gallium niobate in #65
functional: PBEsol
volume per atom: 10.9 A^3/atom
experiment: GaNbO4 (C2): volume 12.59 Å³/atom (diffraction)

cinnabar-type mercury telluride(10-10) slab, film thickness 6.8 Å
functional: PBE
conduction band minimum below the vacuum level: 4.20 eV
experiment: HgTe (F-43m): electron affinity 5.5 eV